Simulation summary

r2SCAN meta-GGA run on Ti4Rh3 (I4/mmm) finished: bulk modulus = 187 GPa
r2SCAN meta-GGA run on (11-26)-oriented Cd2Ga2O5 surface (R3m) finished: specific surface energy = 0.65 J/m²
r2SCAN meta-GGA run on Fe3Ni6Zn (P21/m) finished: cell volume per atom = 11.1 Å^3/atom
r2SCAN+rVV10 run on Zr3NbO (Pm-3m) finished: cell volume per atom = 17.9 Å^3/atom
r2SCAN+rVV10 run on GeBrF (P212121) finished: formation energy from the elements = -1.35 eV/atom
r2SCAN+rVV10 run on (31-42)-oriented PdAl surface (R-3) finished: specific surface energy = 1.86 J/m²
r2SCAN meta-GGA run on Er3PdGe3 (C2/m) finished: density ρ = 9.49 g/cm^3, energy relative to competing phases = 1 meV/atom, total DOS at the Fermi energy = 0.39 per eV per atom
r2SCAN meta-GGA run on ThAl3 (Pm-3m) finished: cell volume per atom = 21.6 Å^3/atom
r2SCAN+rVV10 run on Hf2Zn (I4/mmm) finished: density ρ = 12.11 g/cm^3, energy relative to competing phases = -14 meV/atom, cohesive energy of the solid = 5.22 eV/atom, total DOS at the Fermi energy = 0.66 per eV per atom
r2SCAN meta-GGA run on Mn6AlSi (P4/mmm), (001) surface finished: specific surface energy = 2.06 J/m²
r2SCAN+rVV10 run on In24WAs7Te24 (Cm) finished: G-modulus = 17 GPa, Young's modulus = 42 GPa
r2SCAN meta-GGA run on (100)-oriented Ni3Sn surface (Pmmn), non-spin-polarized finished: E_vac − E_F = 4.79 eV
r2SCAN meta-GGA run on (01-15)-oriented InSnO2 surface (R-3m) finished: E_vac − E_F = 4.24 eV
DFT-LDA run on Sr2AgScO4 (P4/mmm) finished: formation energy from the elements = -2.75 eV/atom
HSE06 hybrid DFT run on Li2ZnSiS4 (I-4) finished: theoretical band gap E_g = 4.45 eV [experiment: Li2ZnSiS4 (orthorhombic): band gap = 3.9 eV]
r2SCAN meta-GGA run on La15Ni20HP20O10 (I4), non-spin-polarized finished: formation energy from the elements = -1.68 eV/atom
r2SCAN meta-GGA run on Li4Co3Ti3Nb2O16 (Cm) finished: cell volume per atom = 10.5 Å^3/atom
HSE06 hybrid DFT run on ZnGeTeO6 (P42nm) finished: theoretical smallest direct gap = 2.75 eV, bandgap calculated with spin–orbit coupling (SOC) = 2.76 eV, density ρ = 6.43 g/cm^3, energy relative to competing phases = 13 meV/atom
r2SCAN meta-GGA run on Sr2CuGaO3S (P4/nmm) finished: theoretical band gap E_g = 1.15 eV [experiment: band gap = 2.43 eV (powder, diffuse reflectance)]
DFT (PBEsol) run on Sc2BC2 (I4/mmm) finished: bulk modulus = 148 GPa
r2SCAN+rVV10 run on SrZr4Se8 (R-3m) finished: density ρ = 5.00 g/cm^3, energy relative to competing phases = 8 meV/atom, cohesive energy of the solid = 5.35 eV/atom, total DOS at the Fermi energy = 0.36 per eV per atom
r2SCAN meta-GGA run on (101)-oriented Y12Cu5In surface (Immm) finished: E_vac − E_F = 3.53 eV
r2SCAN meta-GGA run on Al72AsO72N23 (P3m1) finished: magnetic moment per atom = 0.00 μB per atom
r2SCAN meta-GGA run on Zr2Mn3Ni (R-3m), (20-25) surface finished: specific surface energy = 2.16 J/m²